{"formula": "GdPd₃", "sg": "Pm3̄m", "xc": "PBE+D3", "spin moment of Gd [μB]": 6.93}
{"formula": "β-palladium monohydride", "xc": "RPBE", "volume [Å³ per atom]": 9, "measured": "volume 8.12 Å³/atom (diffraction)"}